First-principles data

DD-PBE0 predicts that LiZrPtIn (F-43m) (-1% biaxial strain parallel to (001)) has a theoretical electronic band gap of 1.32 eV.

r2SCAN meta-GGA gives CuAgBi (P63mc) (at the lattice parameters of CuInBi) a theoretical electronic band gap of 0.00 eV.

AM05 gives TaWTi2C4 (R3m) a theoretical electronic band gap of 0.00 eV.

r2SCAN meta-GGA gives MgSbSe2I (C2/m) a theoretical electronic band gap of 1.57 eV.

HSE06 hybrid DFT predicts that YNiGa2 (R-3m) has a theoretical electronic band gap of 0.00 eV.

HSE06 hybrid DFT predicts that TaRhNiCu (I-4m2) has a theoretical electronic band gap of 0.00 eV.

TPSSh gives BeZnS2 (Pmn21) a theoretical electronic band gap of 3.67 eV.

DD-RSH-CAM predicts that Ba4ZnCuO6 (C2/m) has a theoretical electronic band gap of 3.21 eV.

mTASK predicts that ordered AlP0.5As0.25Sb0.25 (Pmm2) (P = 0.5 GPa) has a theoretical electronic band gap of 1.40 eV.

DD-PBE0+SOC gives Sc4Ga3N7 (R-3m) a theoretical electronic band gap of 1.09 eV.

HSE06 hybrid DFT gives AlScCu2O2Te2 (P4mm) a theoretical electronic band gap of 0.00 eV.

r2SCAN meta-GGA predicts that Ca2ZnNi2 (Immm) has a theoretical electronic band gap of 0.00 eV.

DFT (PBEsol) gives half-Heusler HfPdSn (F-43m) (+2.4% biaxial strain in the (111) plane) (remark: doubtful: the gap is so narrow that the bands may be crossed or inverted) a theoretical electronic band gap of 0.14 eV.

DD-RSH-CAM predicts that β-cristobalite-type GeO2 (I-42d) (+1% biaxial strain parallel to (001)) has a theoretical electronic band gap of 8.41 eV. Experiment gives unstrained GeO2 (rutile, P42/mnm) a band gap of 4.68 eV (10 K, optical absorption).

TASK predicts that AgAuCl4 (C2/c) (-1% biaxial strain parallel to (001)) has a theoretical electronic band gap of 0.82 eV.

HSE06 hybrid DFT predicts that SrAu2O2 (I41/amd) has a theoretical electronic band gap of 2.29 eV.